Calculated properties

According to DFT (r2SCAN), A15 Nb₃Sb (+2.4% biaxial strain in the (110) plane, other dimensions held) has a mean distance to the nearest neighbour of 2.752 Å, a shortest distance from Nb to its first shell of neighbours of 2.664 Å and a longest distance from Nb to its first shell of neighbours of 3.317 Å. At the DFT-PBEsol level, tetragonal CsLi₂F₃ (I4/mmm) shows a volume of 13.3 Å³ per atom. At the r²SCAN+rVV10+SOC level, Pb2TiNbO6 (P4/mmm) (+1% biaxial strain in the (001) plane) shows a density of states within about 0.2 eV of the Fermi level of 0.294 states/eV per atom, an energy relative to the unstrained cell of 2.972 meV/atom and a mean in-plane stress, positive in tension of 3.569 GPa. At the DFT-PBEsol level, hexagonal TaRuAl (P6̄2m) shows a density of states within about 0.2 eV of the Fermi level of 0.522 states/eV per atom, a shear modulus (Hill average) of 80.36 GPa, a Young's modulus (Hill average) of 214.5 GPa, an elastic constant C11 of 340.4 GPa, an elastic constant C12 of 190.7 GPa and an elastic constant C13 of 149.7 GPa. According to DFT-PBEsol, orthorhombic LaZnSi (Imma) has a lowest optical phonon at the zone centre (negative if imaginary) of 76.51 cm⁻¹, an electron-phonon coupling constant λ of 0.333 and an electrons' mean free path at 300 K of 5.839 nm. At the PBEsol+D3(BJ) level, monoclinic Sr₂ZnO₂I₂ (C2/m) shows a volume of 22.8 Å³ per atom. According to SG4, CsPbI3 (I4/mcm) has a calculated band gap of 1.35 eV. According to rVV10, trigonal Hf₃PtSe₈ (P3̄m1) (+0.8% biaxial strain in the (0001) plane) has a volume of 25.2 Å³ per atom. According to DFT-PBEsol, rhombohedral Mg₂SeTe (R3m) (-3.6% biaxial strain in the (0001) plane, other dimensions held) has an energy relative to the unstrained cell of 24.28 meV/atom and a mean in-plane stress, positive in tension of -3.896 GPa. According to DFT-PBEsol, cubic Co₂AlSi₃ (Pn3̄m) has a bulk modulus of 175 GPa. According to hybrid DFT (HSE06), orthorhombic K₃H₂F (Immm) (at 1.5 GPa) has a calculated smallest direct gap of 5.245 eV. In the lab, LiPd2Sn (Fm-3m) shows a volume of 15.36 Å³/atom (diffraction). At the PET-MAD-S 1.6 (machine-learned potential) level, cubic LiPd₂Sn (Fm3̄m) shows a volume of 15.6 Å³ per atom. At the BEEF-vdW level, TiNiAgAl (F-43m) (at 8 GPa) shows a lowest optical phonon at the zone centre (negative if imaginary) of 132.4 cm⁻¹. At the DFT-PBEsol level, trigonal AlBNP (P3m1) (-2% uniaxial strain along [1-100]) shows an energy relative to the unstrained cell of 5.047 meV/atom and a uniaxial stress, positive in tension of -6.969 GPa. At the SCAN+rVV10 level, tetragonal Ba₂RuRhGe₂ (P4̄m2) shows a density of states within about 0.2 eV of the Fermi level of 0.555 states/eV per atom. At the HLE16 level, orthorhombic Nb₃N₅ (Cmcm) (remark: doubtful) shows a mean electronic relative permittivity of 13.97 and a long-wavelength refractive index (mean over directions) of 3.737.